cubic SrGeO3 by optB86b-vdW -> incompressibility 174 GPa; vs lab value: bulk modulus = 194 GPa (powder X-ray diffraction in a diamond anvil cell)
skutterudite PrRu4P12 by revPBE (remark: 4f moments left out) -> magnetization M 0.00 Bohr magnetons per atom
cubic HgCr2Se4 (Fd-3m) by r2SCAN+rVV10 -> volume per atom 22.3 A^3/atom
ferroelectric NaNO2 by AM05 -> C33 53.7 GPa, C44 11.8 GPa, C66 10.0 GPa
orthorhombic Sb2Se3 by revPBE (remark: it relaxed far from the starting structure) -> highest Γ phonon frequency (with NAC) 228 cm-1
trigonal Te (P3_121), based on the r²SCAN-rVV10 crystal structure by DD-RSH-CAM -> calculated lowest direct bandgap 0.44 eV; vs lab value: band gap = 0.33 eV
RbCuZrSe3 (Cmcm) by PBE+D3 -> calculated lowest direct bandgap 0.20 eV; vs lab value: band gap = 0.95 eV (diffuse reflectance)
calcite-type FeCO3 by r2SCAN+rVV10 -> E_f -1.48 eV atom⁻¹; vs lab value: formation enthalpy = -747.68 kJ/mol (siderite, 298 K)
hexagonal FeGe (P6/mmm) by BEEF-vdW -> cell length a 4.992 angstrom, length of lattice vector c 4.104 angstrom; vs lab value: a = 5.002, c = 4.055 Å
gamma′-Ni3Al (Pm-3m) by B3LYP -> C33 230 GPa, C44 119 GPa, C66 119 GPa; vs lab value: C44 = 125 GPa (L1_2, single crystal, 298 K)
hexagonal Ce3Al (P6_3/mmc) by HSE06 -> magnetization M 1.05 Bohr magnetons per atom
cubic YbB6 (Pm-3m) by SCAN -> cell length a 4.097 angstrom; vs lab value: a = 4.13 Å (D2_1 (CaB6 type))
SnF4 (I4/mmm) by LAK -> cell length a 4.092 angstrom, length of lattice vector c 7.679 angstrom; vs lab value: a = 4.048, c = 7.93 Å (SnF4 type)
monoclinic ZrS3 (P2_1/m) by r2SCAN (remark: without LO-TO splitting) -> highest-frequency Γ mode without LO–TO splitting 541 cm-1; vs lab value: highest zone-centre phonon = 527 cm⁻¹ (monoclinic ZrS3 type, Raman spectroscopy)
CuAu-I-type MnPt by rev-vdW-DF2 -> E_f -0.46 eV atom⁻¹
211 MAX phase Ta2AlC by PET-MAD, harmonic, on a structure that the potential relaxed and DFT didn't (remark: without LO-TO splitting) -> highest-frequency Γ mode without LO–TO splitting 607 cm-1
monoclinic Pb7Bi4Se13 (C2/m), based on the r²SCAN-rVV10 crystal structure by PBEsol-1/2 -> calculated energy band gap 1.65 eV; vs lab value: band gap = 0.29 eV (monoclinic)
FeBr2 (P-3m1), on the r2SCAN+D3 structure by HSE06 (remark: D3 may have made this false; on the structure from r²SCAN+D3) -> ε_∞ 3.95
α-Bi2Mo3O12 by r2SCAN, corrected for spin-orbit coupling -> E_f -1.85 eV atom⁻¹
half-Heusler TiPtSn (F-43m) by MS2 -> cell length a 6.160 angstrom; vs lab value: a = 6.16 Å (diffraction)
C54 TiSi2 by optB88-vdW -> C33 376 GPa, C44 70.8 GPa, C66 106 GPa
rhombohedral AlH3 (R-3c) by rev-vdW-DF2 -> volume per atom 8.4 A^3/atom; vs lab value: AlH3 (Pnnm): volume = 9.52 Å³/atom (293 K, diffraction)
wurtzite ZnS (P63mc) by optB88-vdW -> incompressibility 71 GPa; vs lab value: bulk modulus = 76 GPa (single crystal)
orthorhombic SiS2 by HSE06 -> E_f -0.76 eV atom⁻¹; vs lab value: formation enthalpy = -250 kJ/mol (298 K, thermochemical tables)
chalcopyrite-type ZnGeP2 by RPBE -> static dielectric constant ε_0 14.1; vs lab value: static permittivity = 11.48 (chalcopyrite)
monoclinic K4Ge(P2S6)2 (C2/c) by r2SCAN0 -> calculated energy band gap 4.30 eV; vs lab value: K4Ge(P2S6)2 (monoclinic): band gap = 3.0 eV (single crystal)
ZnCo2O4 (Fd-3m) by rVV10 (remark: without LO-TO splitting) -> highest-frequency Γ mode without LO–TO splitting 671 cm-1; vs lab value: ZnCo2O4 (Fd-3m): highest zone-centre phonon = 717.8 cm⁻¹ (film, resonance Raman)
AlB2-type TiB2 by PBE -> volume per atom 8.6 A^3/atom; vs lab value: volume = 8.59 Å³/atom (diffraction)
antiferroelectric orthorhombic PbHfO3 by MS2 -> C33 265 GPa, C44 73.8 GPa, C66 87.3 GPa
B2 TiCo (Pm-3m) by vdW-DF2 -> cell length a 3.038 angstrom; vs lab value: a = 2.995 Å (CsCl type)
hexagonal CaZnOS (P6_3mc) by RPBE -> cell length a 3.819 angstrom, length of lattice vector c 11.677 angstrom; vs lab value: a = 3.755 Å (hexagonal)
alpha-BeO by HSE06+D3 -> highest Γ phonon frequency (with NAC) 1142 cm-1; vs lab value: zone-centre LO phonon = 1097 cm⁻¹ (wurtzite (bromellite), E1)